Task: estimate the HSE06 with spin-orbit coupling result for KBi3O4I2 in Cm.
Answer: HSE06 valence-band-edge Rashba constant 0.28 eV Å, HSE06-calculated overall uniaxial share of spin polarisation at the conduction band edge 56 %, direct–fundamental bandgap difference ΔE$_g$ in HSE06 with SOC 0.03 eV, HSE06 overall share of valence-band-edge spins along a single axis 95 % and valley splitting at the valence band maximum (HSE06) 0.000 meV

Task: estimate the r²SCAN result for CaCdO$_6$Si$_2$ in C2/c.
Answer: optical dielectric constant calculated with r2SCAN 3.04

Task: estimate the r²SCAN+rVV10 result for dilithium tetrachlorozincate in Pmn2$_1$.
Answer: frequency of the softest optical mode at the Brillouin-zone center 52 cm-1, maximum zone-center phonon frequency with LO-TO splitting 423 cm-1 and average polar-mode frequency ⟨ω⟩ 210 cm-1

Task: estimate the r²SCAN result for InP3 in R-3m.
Answer: total magnetic moment per atom 0.00 μB/atom

Task: estimate the r²SCAN result for Pb$_3$RhSr in I4mm.
Answer: volume per atom 28.5 Å³ per atom

Task: estimate the HSE result for alpha-aluminium arsenate.
Answer: theoretical lowest direct bandgap 6.40 eV

Task: estimate the r²SCAN+rVV10 result for Cd$_2$Sb$_2$Sr in P$\bar{3}$m1.
Answer: conduction-band effective mass 0.14 mₑ

Task: estimate the r²SCAN result for Tc$_2$Zr in I4/mmm.
Answer: total magnetic moment per atom 0.00 μB/atom

Q: What does r²SCAN give for BaZnSi in P63/mmc?
A: The theoretical energy band gap is 0.00 eV.

Q: What does r²SCAN give for gamma′-trinickel aluminide in Pm$\bar{3}$m?
A: The maximum atomic magnetic moment μ$_{max}$ is 0.36 μ_B, the μ$_{0M}$ is 0.24 T, the spin polarization ratio at the Fermi energy (absolute value) is 60 % and the energy change from FM to the most stable non-FM ordering is 27 meV per magnetic atom.
When it is measured, the ordered moment is 0.075 μB (cubic Cu3Au type (L1_2), for Ni, magnetisation) and the saturation moment per atom is 0.0563 μB (magnetization measurement).

Q: What does r²SCAN+rVV10 give for K2PdTe in Cmcm?
A: The theoretical energy band gap is 0.97 eV.

Task: estimate the HSE result for RhPS in Pca21.
Answer: theoretical energy band gap 2.27 eV

Task: estimate the r²SCAN+rVV10 result for BrFGe in Pnma.
Answer: volume per atom 23.0 Å³ per atom

Task: estimate the r²SCAN result for LaPPdSi$_2$ in I4mm.
Answer: total magnetic moment per atom 0.00 μB/atom

Task: estimate the r²SCAN+rVV10 result for zeta-vanadia in C2/m (remark: without LO-TO splitting).
Answer: highest-frequency Γ mode without LO–TO splitting 1129 cm-1
As measured, V2O5 (layered V2O5 (PDF 41-1426), Pmmn) has a highest zone-centre phonon of 996 cm⁻¹ (powder, operando Raman spectroscopy).

Q: What does at 0 K, r²SCAN give for NaCaIrH6 in F-43m?
A: The largest component of the clamped Pockels tensor is 3.80 pm/V, the largest n³r at constant strain is 26.6 pm/V and the clamped (n³r/ε)_max with ε along the field is 3.26 pm/V.

Q: What does GGA-PBE give for BBa$_2$GaH$_{10}$ in R3m?
A: The theoretical density is 3.83 g/cm3, the decomposition energy (negative if stable) is 24 meV atom⁻¹ and the cohesive energy (E$_{coh}$) is 2.85 eV per atom.

Task: estimate the GGA-PBEsol result for K2Li5Sb2 in P-3m1.
Answer: total magnetic moment per atom 0.00 μB/atom

Task: estimate the HSE result for BiO$_3$Rh in Pnma.
Answer: theoretical energy band gap 1.71 eV
Experimentally, it has a band gap of 1.3 eV (powder, diffuse reflectance).

Q: What does r²SCAN+rVV10 give for AsGeNaTe$_3$ in P3m1?
A: The formation energy from the elements is -0.29 eV per atom.

Task: estimate the a model fitted to full electron-phonon transport (PBEsol, on bands fitted to HSE06's, with spin-orbit coupling) result for 2H-lead diiodide in P$\bar{3}$m1 (carriers: electrons).
Answer: n-type PF_max (averaged over directions, model fitted to full electron-phonon matrix elements) 3.6 μW/(cm K²)

Task: estimate the r²SCAN+rVV10 result for IrMgSb in P6$_3$/mmc.
Answer: formation energy from the elements -0.25 eV per atom

Task: estimate the r²SCAN result for WRe2Al in Fm-3m.
Answer: theoretical density 16.41 g/cm3, decomposition energy (negative if stable) 46 meV atom⁻¹, cohesive energy (E$_{coh}$) 6.84 eV per atom and electronic density of states at the Fermi level N(E$_F$) 0.46 per eV per atom

Q: What does r²SCAN give for F$_3$ORb$_2$Sc in Immm?
A: The formation energy from the elements is -3.37 eV per atom.